Computed values

| Formula | Space group | Case | Functional | Remark | Result | experiment |
|---|---|---|---|---|---|---|
| InSc$_{2}$Mg | Cmcm, No. 63 | - | PET-OMAD-S (machine-learned potential) | - | softest optical mode frequency at q = 0 (negative if unstable) 55.87 cm^-1 | - |
| GaMo$_{6}$Si | Pm$\bar{3}$, No. 200 | - | r2SCAN | - | ΔH$_{f}$ -0.26 eV atom⁻¹ | - |
| PtPd$_{5}$Zr$_{2}$Sc$_{4}$ | C2/m, No. 12 | - | r2SCAN | - | mean atomic volume 18.8 Å^3/atom | - |
| Sn$_{2}$CGe | Fmm2, No. 42 | - | SevenNet-0 (machine-learned potential) | - | softest optical mode frequency at q = 0 (negative if unstable) 54.40 cm^-1 | - |
| Pb2MnTeO6 | Fm-3m | on the lattice of Ba2MnTeO6 | PET-OMat-S (machine-learned potential) | - | softest optical mode frequency at q = 0 (negative if unstable) -138.3 cm^-1 | - |
| ZrCu$_{2}$As$_{2}$ | P$\bar{3}$m1, No. 164 | - | PBEsol | without LO-TO splitting | highest-frequency Γ mode without LO–TO splitting 247 cm^-1 | - |
| NaLiSrSiO4 | I-4 | - | optB88-vdW | - | mean atomic volume 12.1 Å^3/atom | - |
| BaSrScNbO6 | Cm | +0.5% biaxial strain in the (001) plane | rVV10 | - | calculated lowest direct band-gap energy E$_{dir}$ 2.910 eV | - |
| GaCuHf | P$\bar{6}$m2, No. 187 | - | r2SCAN+SOC | - | density of states within about 0.4 eV of the Fermi energy 0.341 states/eV per atom | - |
| SnSrBa | F$\bar{4}$3m, No. 216 | - | vdW-DF2 | without LO-TO splitting | highest-frequency Γ mode without LO–TO splitting 92 cm^-1 | - |
| AgYNa$_{2}$I$_{5}$Br | P1, No. 1 | - | PBEsol | - | crystal density 4.348 g/cm³; nearest-neighbor distance averaged over all atoms 2.801 Å; unit cell dimension a 7.678 Å; lattice constant b 7.680 Å; c-axis length 8.287 Å; mean nearest-neighbour (NN) separation for iodine 2.814 Å | - |
| Zn$_{2}$Hg$_{3}$CdSe$_{6}$ | Cm, No. 8 | - | PET-OMAD-S (machine-learned potential) | - | transverse sound velocity v$_{t}$ of the polycrystalline aggregate 1.588 km s⁻¹; Debye temperature Θ$_{D}$ from the average sound velocity 178.5 K | - |
| CdHg3SSeTe2 | Amm2 | - | PBEsol | - | transverse sound velocity v$_{t}$ of the polycrystalline aggregate 1.336 km s⁻¹; Debye temperature Θ$_{D}$ from the average sound velocity 143.5 K | - |
| ZnSnSe$_{2}$ | P6$_{3}$mc, No. 186 | - | r2SCAN+rVV10 | - | ΔH$_{f}$ -0.54 eV atom⁻¹ | - |
| Fe$_{4}$RuHf | F$\bar{4}$3m, No. 216 | - | TM | - | calculated E$_{g}$ 0.00 eV | - |
| ZrHf$_{2}$S$_{4}$Te$_{2}$ | P3m1, No. 156 | pressure: 2 GPa | r2SCAN+D3(BJ) | without LO-TO splitting | highest-frequency Γ mode without LO–TO splitting 326 cm^-1 | - |
| In$_{2}$SSe$_{2}$ | Imm2, No. 44 | - | PBEsol | - | mean atomic volume 27.7 Å^3/atom | - |
| Al$_{2}$CoLaAg | P4/mmm, No. 123 | using the MgLaCoAl$_{2}$ cell parameters | r2SCAN | - | nearest-neighbor distance averaged over all atoms 2.495 Å; average of the 2 shortest interatomic distances from the Ag site 2.380 Å | - |
| SrCO$_{3}$ | R3m, No. 160 | uniaxial strain ∥ [1$\bar{1}$00]: +2% | LDA | - | calculated E$_{g}$ 4.25 eV | - |
| Cu$_{2}$Ir$_{3}$CoBa$_{2}$ | Pm, No. 6 | - | SevenNet-l3i5 (machine-learned potential) | - | modulus of rigidity (Hill average) 30.48 GPa; VRH-averaged elastic modulus E 81.31 GPa; Γ-point frequency of the computational cell's topmost phonon branch 256.5 cm^-1; mixing enthalpy with respect to R3m BaIr$_{2}$Cu and R3m BaCo$_{2}$Cu 7.579 meV per atom; Poisson's ratio (Voigt–Reuss–Hill average) 0.334; isotropic aggregate V$_{P}$ 3.512 km s⁻¹ | - |
| MgNaBN$_{2}$ | I$\bar{4}$m2, No. 119 | - | r2SCAN | - | electron band mass 0.45 m_e | - |
| CrSn4 | Im-3m | - | PBEsol+DMFT | - | largest long-lived d-shell local moment in the paramagnetic state 3.052 μB; largest instantaneous d-shell magnetic moment 3.385 μB | - |
| NbBiBa$_{2}$O$_{6}$ | C2/m, No. 12 | - | HSE06 | - | calculated E$_{g}$ 3.13 eV | NbBiBa2O6 (double perovskite, R-3): band gap = 2.8 eV (film, 300 K, UV-vis-NIR absorption) |
| Ga$_{2}$NiSe$_{4}$ | I$\bar{4}$2m, No. 121 | - | PET-OMat-S (machine-learned potential) | - | ΔH$_{f}$ -0.41 eV atom⁻¹ | - |
| AlPt$_{2}$Sr$_{2}$ | Immm, No. 71 | using the Sr$_{2}$Pt$_{2}$Sn cell parameters | HSE06 | - | calculated E$_{g}$ 0.00 eV | - |
| TiNb$_{2}$SiC$_{4}$ | P3m1, No. 156 | under +1.5% shear between [1$\bar{1}$00] and [0001] | HSE06 | doubtful: the k-mesh, or the interpolation on it, may be too coarse | density of states within about 0.2 eV of the Fermi energy 0.327 states/eV per atom | - |
| NbAs$_{2}$ | C2/m, No. 12 | (001) in-plane biaxial strain of +1.5% | PET-OMat-S+D3(BJ) (machine-learned potential) | - | mean atomic volume 18.1 Å^3/atom | unstrained NbAs2 (C2/m): volume = 18.01 Å³/atom (295 K, diffraction) |
| SnCdCu$_{2}$S$_{2}$Se$_{2}$ | C2, No. 5 | - | r2SCAN | - | mean atomic volume 22.8 Å^3/atom | - |
| Ba4Hf3ZrO12 | P4/mmm | - | M06-2X | - | calculated lowest direct band-gap energy E$_{dir}$ 8.429 eV | - |
| Bi$_{3}$O$_{4}$Cl | P4/mmm, No. 123 | - | AM05 | - | calculated E$_{g}$ 0.91 eV | Bi3O4Cl (phase not stated): band gap = 2.8 eV |
| Mo$_{2}$AgLaO$_{8}$ | I$\bar{4}$, No. 82 | - | SevenNet-l3i5 (machine-learned potential) | - | mean atomic volume 14.5 Å^3/atom | - |
| HfTiS6 | Pm | - | PBEsol+DMFT | - | largest long-lived d-shell local moment in the paramagnetic state 0.038 μB; largest instantaneous d-shell magnetic moment 1.444 μB | - |